MgCo2 (P63/mmc): theory against experiment

Lattice constant c: calculated: DFT-PBEsol 7.752 Å | measured: 7.941 Å (powder X-ray diffraction)
Lattice constant a: calculated: DFT-PBEsol 4.745 Å | measured: 4.86 Å (MgZn2 type (C14))